When hexagonal HgBeS2 (P6_3mc, no. 186) is calculated with r²SCAN+D3(BJ), the computed smallest direct gap is 1.246 eV. We ran GW (G0W0@PBE) on trigonal GeSi3 (P3m1, no. 156) (+1% biaxial strain in the (10-10) plane) and found that its computed smallest direct gap is 1.154 eV. When Au3Ag3Sn2 (Amm2) is calculated with MACE-MPA-0 (machine-learned potential), the lowest optical phonon at the zone centre (negative if imaginary) is 31.40 cm⁻¹. We ran DFT (PBEsol) on an ultrathin sheet of molybdenum dioxide (MoO2) (+4% biaxial strain in its plane) and found that its energy relative to the unstrained cell is 69.88 meV/atom and its mean in-plane stress, positive in tension is 11.41 N/m. We ran HSE06@PBE on tetragonal Ba3MgP2O (P4/mmm, no. 123) and found that its computed smallest direct gap is 1.273 eV. We ran hybrid DFT (HSE06) on orthorhombic GeSiO4 (Cmmm, no. 65) and found that its computed smallest direct gap is 4.598 eV. We ran GW (G0W0@PBE) on BaCaTi2O6 (P4/mmm) (+1% uniaxial strain along [110]) and found that its computed band gap is 3.2 eV. We ran DFT (PBEsol) on rhombohedral HfTi6C2N5 (R3m, no. 160) (-2.4% biaxial strain in the (0001) plane) and found that its lattice constant a is 2.954 Å, its lattice constant c is 52.66 Å, its density is 7.005 g/cm³, its mean distance to the nearest neighbour is 2.102 Å, its shortest distance from Hf to its first shell of neighbours is 2.183 Å and its longest distance from Hf to its first shell of neighbours is 2.194 Å. When Rb2PdC2 (P-3m1) (+1.5% biaxial strain in the (0001) plane) is calculated with GW (G0W0@LDA), the computed smallest direct gap is 2.347 eV. In experiments on unstrained Rb2PdC2 (P-3m1), the smallest direct gap is 2.77 eV (powder, diffuse reflectance). When monoclinic Na2H2SbCl (Pm, no. 6) is calculated with DFT (LDA), the computed smallest direct gap is 0.704 eV. We ran DFT (PBEsol) on orthorhombic LiLaCdP2 (Pmmm, no. 47) (at 2.5 GPa) and found that its volume is 19 Å³ per atom. We ran TPSS on rock-salt silicon carbide (Fm-3m, no. 225) (remark: doubtful: it includes the strain energy of another functional's geometry) and found that its energy relative to the R3m structure is 703.4 meV/atom. When monoclinic SnSiO4 (P2_1, no. 4) (-1% biaxial strain in the (010) plane) is calculated with rigid-ion Morse (force field) (remark: doubtful: it relaxed to a cell whose proportions differ from the given one's by over 8%), the volume is 14 Å³ per atom. We ran hybrid DFT (HSE06) on tetragonal Ba2SnTiO6 (P4/mmm, no. 123) and found that its computed band gap is 3.1 eV. When cubic MoPt (Pm-3m, no. 221) is calculated with EAM (force field), the volume is 16 Å³ per atom. When hexagonal WCrSb2 (P-6m2, no. 187) (on the lattice of WMoSb2) is calculated with rSCAN, the magnetic moment is 0.9 μB per atom. When hexagonal IrCo3 (P-6m2, no. 187) is calculated with DFT (PBEsol), the magnetic moment is 1.3 μB per atom. We ran PBE+U on orthorhombic YBiMn2O7 (Imma, no. 74) and found that its lattice constant a is 7.140 Å, its lattice constant b is 7.206 Å and its lattice constant c is 10.17 Å. When TlScS2 (P63/mmc) (+1% biaxial strain in the (0001) plane) is calculated with hybrid DFT (HSE06), the computed band gap is 1.4 eV. Measurements on unstrained TlScS2 (P63/mmc) find a band gap of 1.51 eV (optical). We ran r²SCAN+rVV10 on BaSrZn2O2S2 (Amm2) (-0.75% biaxial strain in the (001) plane) and found that its hole mass (harmonic mean over directions) is 0.692 m_e. When antiperovskite Cr3GaN (Pm-3m, no. 221) is calculated with MACE-MPA-0 (machine-learned potential), the volume is 11 Å³ per atom. We ran r²SCANh on tolbachite (copper(II) chloride) (+4.5% shear strain between [100] and [010]) and found that its largest spin moment on one atom is 0.593 μB. As measured, unstrained CuCl2 (monoclinic layered, C2/m) has an ordered moment of 0.5 μB (for Cu, 2 K, neutron powder diffraction). When Ge2SbAsTe5 (P3m1) (+0.75% biaxial strain in the (0001) plane) is calculated with rev-vdW-DF2, the energy relative to the unstrained cell is 0.814 meV/atom and the mean in-plane stress, positive in tension is 0.607 GPa. When α-Ti (P63/mmc) (+1% biaxial strain in the (0001) plane) is calculated with PET-MAD-S 1.6 (machine-learned potential) (remark: without LO-TO splitting), the highest zone-center phonon is 194 cm⁻¹.